Crystal  Space group  System  Functional  Remark  Result  lab value
Cd4Hg2Se2TeS3  C2  -  hybrid DFT (HSE06)  -  calculated E_gap 1.1 eV  -
yttrium sulfide (Y2S3)  P-3m1  -  rSCAN  -  calculated direct band gap 2.516 eV  Y2S3 (monoclinic, P21/m): band gap = 2.58 eV
antimony sulfobromide (SbSBr)  C2/m  external pressure of 4 GPa  vdW-DF2  without LO-TO splitting  ω_max(Γ) 294 cm^-1  -
CsHF  C2/m  +1.5% uniaxial strain along [100]  hybrid DFT (HSE06)  -  calculated E_gap 7.3 eV  -
Mo2PtRh  I4/mmm  -  DFT (PBEsol)  -  E_form -0.3 eV/atom  -
Rb2BaMgSb2  P-4m2  -  PET-OMAD-S (machine-learned potential)  -  B0 17 GPa  -
KVBrCl5  Imm2  -  DFT (PBEsol)  doubtful: the gap is so narrow that the bands may be inverted  orientationally averaged effective hole mass (harmonic average) 2.845 m0  -
SrMg2Ti2O7  Imm2  -3% uniaxial strain parallel to [100]  DFT (r2SCAN)  -  lowest ω_opt(Γ) (< 0 if imaginary) 113.1 cm^-1; average ε∞ 4.504; static refractive index n(0) averaged over directions 2.122  -
ordered Ge0.5Si0.5C  P-6m2  -0.5% uniaxial strain parallel to [11-20]  LMBJ  -  calculated E_gap 2.2 eV  -
BeAg2HfTe3Se  P1  -  PBE0  -  calculated E_gap 2.6 eV  -
La4Ti3O12  R-3  (11-20) plane strained biaxially by -1.2%  HISS  -  calculated E_gap 5.2 eV  unstrained La4Ti3O12 (R-3): band gap = 3.9 eV (powder, diffuse reflectance)
FeIn  Cmmm  -  optB88-vdW  -  D(E) averaged from about 0.4 eV below to about 0.4 eV above EF 0.796 states/eV per atom; spin polarization around the Fermi energy -44.14 %; maximum spin magnetic moment on a single atom 2.094 Bohr magnetons  -
gallium arsenate (GaAsO4)  I41/amd  -  DD-RSH-CAM  -  calculated direct band gap 5.412 eV  -
CsLuSeTe  R3m  -  PBE0  -  calculated E_gap 2.7 eV  -
yttrium oxyselenide (Y2O2Se)  P-3m1  -  DFT (r2SCAN)  -  a-axis lattice constant 3.832 Å; lattice parameter c 6.805 Å; density ρ 5.540 g/cm^3; average nearest-neighbor distance 2.415 Å; smallest first-neighbour distance of yttrium 2.276 Å; maximum distance from Y to its first-shell neighbors 2.284 Å  -
Sc3AgAl2  P4/mmm  in the Sc3CuAl2 lattice  DFT-LDA  -  D(E) averaged from about 0.2 eV below to about 0.2 eV above EF 0.660 states/eV per atom  -
calcium thioaluminate (CaAl2S4)  R-3m  applied [1-100]–[0001] shear of +1.5%  PBEsol+D3(BJ)  -  calculated E_gap 1.6 eV  CaAl2S4 (Fddd): optical gap = 4.83 eV (at 13 K, by optical absorption, on a single crystal)
Ag2CuSiTe4  I-42m  ε = +3% along [001], all other strain components zero  DFT (r2SCAN)  -  D(E) averaged from about 0.2 eV below to about 0.2 eV above EF 0.492 states/eV per atom; strain energy 5.551 meV atom⁻¹; uniaxial stress (tension positive) 2.043 GPa  -
Mg2HgO3  I4/mmm  -  hybrid DFT (HSE06)  doubtful  calculated E_gap 0.3 eV  -
RuAsP  Pmn21  -  PET-OMat-S+D3(BJ) (machine-learned potential)  -  lowest ω_opt(Γ) (< 0 if imaginary) 138.2 cm^-1  -
2H-NbSe2  P63/mmc  -  r2SCAN+D3(BJ)  without LO-TO splitting  ω_max(Γ) 301 cm^-1  -
ZnHfO3  R-3  -  DFT (PBEsol)  -  average electron effective mass 0.39 m0  -
Li4Mg2ZnCdAs4  I-42m  -  MACE-MPA-0 (machine-learned potential)  -  E_form -0.6 eV/atom  -
Ba2LuO3Cl  P4/nmm  -  MACE-MPA-0 (machine-learned potential)  -  E_form -3.1 eV/atom  -